Computed values

With DFT-r2SCAN, we obtain for rhombohedral Pb2Bi2STe4 (R3m, #160) (remark: doubtful: it includes the strain energy of another functional's geometry) an E_f of -0.35 eV per atom.
With DFT-r2SCAN, we obtain for delafossite AgAlO2 (R-3m) (at 1.5 GPa) (remark: without LO-TO splitting) a highest-frequency Γ mode without LO–TO splitting of 720 cm-1. In experiments on AgAlO2 (3-layer polytype, R-3m) at ambient pressure, the highest zone-centre phonon is 711 cm⁻¹ (powder, Raman).
With DFT-PBEsol, we obtain for In6AlN6Sb (R3m) (remark: without LO-TO splitting) a highest-frequency Γ mode without LO–TO splitting of 734 cm-1.
Calculations on tetragonal Co3Ir3Ni2Si4 (I-42m, #121) with PET-OMat-S (machine-learned potential) yield an incompressibility of 193 GPa.
With WC+U, we obtain for rhombohedral NiSnF6 (R-3, #148) (at 2.5 GPa) a largest atomic spin magnetic moment of 1.824 Bohr magnetons.
With MACE-MPA-0 (machine-learned potential), we obtain for rhombohedral V6C3N (R3, #146) a lowest zone-centre optic mode frequency (negative when imaginary) of 185.9 cm-1.
Calculations on L12 PdCu3 (Pm-3m) with r2SCAN+rVV10 yield a DOS within ~0.2 eV of EF of 0.341 states/eV per atom and a relative total energy (I4/mmm phase taken as zero) of -8.39 meV atom⁻¹.
Calculations on Ba4Ge2SeS7 (P1) with RS-DDH yield a theoretical direct band gap of 3.749 eV.
With DFT-PBEsol, we obtain for monoclinic ordered Cs0.5KRb0.5AuP (Pm, #6) (+1% biaxial strain in the (001) plane) a lowest zone-centre optic mode frequency (negative when imaginary) of 37.58 cm-1.
Calculations on tetragonal Na2CsNbO4 (I-42m, #121) (-1% biaxial strain in the (001) plane) with DFT-r2SCAN yield a volume of 17.7 Å^3/atom.
Calculations on tetragonal ZrIn2Ga (I4/mmm, #139) (at 0.5 GPa) with PET-MAD-S 1.6 (machine-learned potential) yield a lowest zone-centre optic mode frequency (negative when imaginary) of 87.37 cm-1.
With DFT-PBEsol, we obtain for monoclinic PbTi4O9 (C2, #5) an electron effective mass m* of 3.89 m_e.
With AM05, we obtain for Pt2Mo-type MoNi2 (Immm) a DOS within ~0.2 eV of EF of 0.729 states/eV per atom and a Fermi velocity averaged over the Fermi surface of 3.775 10⁵ m/s.
With WC, we obtain for cubic ErPtP (F-43m, #216) a DOS within ~0.2 eV of EF of 5.538 states/eV per atom, a Fermi velocity averaged over the Fermi surface of 0.359 10⁵ m/s, a spin polarization ratio near the Fermi energy of -95.65 % and a largest atomic spin magnetic moment of 2.654 Bohr magnetons.
Calculations on tetragonal Sr2CuAg (P4/mmm, #123) with DFT-PBEsol yield a theoretical Eg of 0.00 eV.
Calculations on trigonal SiC (P3m1, #156) with PET-OMat-S (machine-learned potential) yield a volume of 10.5 Å^3/atom. As measured, SiC (R3m) has a volume of 10.35 Å³/atom (diffraction).